First-principles data

| compound | symmetry | case | theory | result | lab value |
|---|---|---|---|---|---|
| Ag1 S1 Sc3 | Pnma, No. 62 | (203)-oriented surface | DFT-r2SCAN | surface energy γ 1.25 J/m² | - |
| Ca2SnO4 | Pbam | - | a fit to the RPA's screening (on r2SCAN's bands) | range-separation parameter μ 1.43 Å⁻¹ | - |
| Nb3 P2 | Pnma, No. 62 | - | r2SCAN+rVV10 | total magnetic moment per atom 0.00 Bohr magnetons per atom | - |
| Te5 Ti1 | Cmcm, No. 63 | - | r2SCAN, intrinsic part, bands filled at 300 K | r2SCAN spin Hall conductivity with spin polarization parallel to the spin current 107 ħ/e S/cm; spin Hall conductivity σ$_{SH}$ from the r2SCAN meta-GGA 80 ħ/e S/cm | - |
| As1 P2 Sr3 | P$\bar{6}$2m, No. 189 | - | DFT-HSE06 | calculated lowest direct bandgap 1.79 eV | - |
| RbLiSe | P4/nmm | - | DFT-r2SCAN | mean atomic volume 26.6 Å^3/atom | - |
| eta-Hf$_3$N$_2$ | R$\bar{3}$m, No. 166 | - | derived from Eliashberg theory (on r2SCAN's linear response, with PBEsol's spin-orbit correction) | depairing current density J$_d$ of the defect-free crystal 0.00 MA/cm² | - |
| Ge1 Se2 | Fd$\bar{3}$m, No. 227 | - | DFT-r2SCAN | mean atomic volume 23.1 Å^3/atom | - |
| Mo1 O6 Sc2 | P4$_2$/mnm, No. 136 | - | r2SCAN+U | bulk modulus 197 GPa | - |
| Ba8 K1 Pt4 | C2/m, No. 12 | - | DFT-r2SCAN | mass density 5.24 g/cm^3; energy relative to the most stable decomposition products 9 meV per atom; cohesion energy 3.73 eV/atom; density of states at the Fermi energy 0.56 per eV per atom | - |
| Mn5Ir | Cmmm | - | DFT-r2SCAN | mass density 9.20 g/cm^3; energy relative to the most stable decomposition products 12 meV per atom; cohesion energy 4.11 eV/atom; density of states at the Fermi energy 0.40 per eV per atom | - |
| O2 Ti1 | I4$_1$/amd, No. 141 | - | a learned potential, harmonic, on a structure that the potential relaxed and DFT didn't | frequency of the softest zone-centre optic mode with a machine-learning interatomic potential (negative when imaginary) 117 cm^-1; ω$_{max}$(Γ) (MLIP, no LO-TO splitting) 650 cm^-1; minimum phonon frequency over cell-doubling q-points with a machine-learned interatomic potential (negative values denote imaginary frequencies) 71 cm^-1; most negative phonon frequency (MLIP, 0 if no imaginary modes) 0 cm^-1; maximum phonon frequency (machine-learning potential) 905 cm^-1; average phonon frequency from a machine-learning interatomic potential 398.3 cm^-1 | O2 Ti1 (rutile, P42/mnm): highest zone-centre phonon 826 cm⁻¹ (Raman) |